Simulation summary

DFT (r2SCAN) gives Zr3Sc4RbN8 (space group R-3m) a net moment of 0.0 μB/atom.

DFT (r2SCAN) predicts that Zn2Pt6Ni (space group Amm2) has an energy of formation of -0.3 eV/atom.

DFT (r2SCAN) gives Sm2Pr3Ge3 (space group I4cm) a density of 7.09 g/cm³, an energy above competing phases of 56 meV/atom and a states at Fermi level of 0.84 per eV per atom.

PET-MAD, on structures that it relaxed and DFT didn't predicts that the (011) AuPt5Ni26Ge29Si2B surface (space group Pm) (remark: on the Ge7B side of (011), O next to B, H to Ni and Pt) has an energy of H2O's fragments side by side by a learned potential, which relaxed the structures of -1.33 eV.

r2SCAN+U predicts that Fe5LaCa2Ba2O13 (space group Ima2) has a shear modulus of 67 GPa and a Young's modulus of 172 GPa.

B3LYP predicts that Li7Ge2B3O12 (space group P-4) has a net moment of 0.0 μB/atom.

r2SCAN+rVV10 predicts that Hf2Al2RbN5 (space group P-3m1) has a shear modulus of 92 GPa and a Young's modulus of 231 GPa.

DFT (r2SCAN) predicts that AlScZn2O5 (space group P63/mmc) has a theoretical least direct gap of 3.32 eV.

r2SCAN+D4 gives RaSiN2 (space group Cmce) a theoretical band gap of 3.3 eV.

DFT (r2SCAN) predicts that Ti3SiB4 (space group P63/mmc) has a theoretical band gap of 0.0 eV.

r2SCAN+U gives MnF2 (space group Pca21) a largest atomic moment of 4.25 μB, a magnetisation of 0.00 T and a lead of parallel spins over the best other order of -11.2 meV per magnetic atom. As measured, MnF2 (P42/mnm) has an ordered moment of 5.12 μB (for Mn, neutron powder diffraction).

DFT (r2SCAN) gives GeAs (space group C2/c) a bulk modulus of 21 GPa.